crystal  symmetry  expt.  method  remark  result
Ti3Mo3Al2  R32  -  r²SCAN+rVV10  -  largest local moment 0.15 Bohr magnetons; magnetization 0.05 T; absolute value of the spin polarization at EF 14 %; lowest energy among non-FM spin configurations, referenced to FM 7 meV per magnetic atom
technetium aluminum germanide Tc2Al2Ge  P-3m1  -  r2SCAN  -  largest local moment 0.42 Bohr magnetons; magnetization 0.14 T; absolute value of the spin polarization at EF 42 %; lowest energy among non-FM spin configurations, referenced to FM 9 meV per magnetic atom
RbFeS2  C2/c  ordered moment = 1.83 μB (for Fe, ordered moment quoted from Bronger and co-workers)  r²SCAN+rVV10  -  largest local moment 3.24 Bohr magnetons; magnetization 0.00 T
tantalum iron phosphide Ta4FeP  P4/mcc  -  r2SCAN  the magnetic order is undecided  largest local moment 1.39 Bohr magnetons; magnetization 0.00 T; absolute value of the spin polarization at EF 0.0 %; lowest energy among non-FM spin configurations, referenced to FM -2 meV per magnetic atom
ZrTi6Nb intermetallic  R3m  -  r2SCAN  -  largest local moment 1.03 Bohr magnetons; magnetization 0.00 T; absolute value of the spin polarization at EF 0.0 %
Li2Ti3ZnBi3 intermetallic  P6_3/mcm  -  r²SCAN+rVV10  -  largest local moment 0.68 Bohr magnetons; magnetization 0.00 T; absolute value of the spin polarization at EF 0.0 %; lowest energy among non-FM spin configurations, referenced to FM -19 meV per magnetic atom
MgMn2B4  Immm  -  r2SCAN  -  largest local moment 2.59 Bohr magnetons; magnetization 0.00 T; absolute value of the spin polarization at EF 0.0 %; lowest energy among non-FM spin configurations, referenced to FM -19 meV per magnetic atom
strontium lutetium arsenide Sr2Lu3As3  I4/mmm  -  r²SCAN+rVV10  -  largest local moment 0.03 Bohr magnetons; magnetization 0.03 T; absolute value of the spin polarization at EF 44 %; lowest energy among non-FM spin configurations, referenced to FM 48 meV per magnetic atom
lithium nickelate (LiNiO2)  P2_1/c  -  r²SCAN+U  -  largest local moment 1.12 Bohr magnetons; magnetization 0.35 T; lowest energy among non-FM spin configurations, referenced to FM 10 meV per magnetic atom
rubidium chromium oxide RbCrO2  R-3m  -  r²SCAN+U+rVV10  the magnetic order is undecided  largest local moment 2.52 Bohr magnetons; magnetization 0.68 T; lowest energy among non-FM spin configurations, referenced to FM 0.0 meV per magnetic atom
actinium chromium oxide AcCrO3  Pm-3m  -  r²SCAN+rVV10  -  largest local moment 2.31 Bohr magnetons; magnetization 0.00 T; lowest energy among non-FM spin configurations, referenced to FM -142 meV per magnetic atom
MgMoF6  R-3  -  r²SCAN+U  the magnetic order is undecided  largest local moment 1.13 Bohr magnetons; magnetization 0.22 T; lowest energy among non-FM spin configurations, referenced to FM 0.0 meV per magnetic atom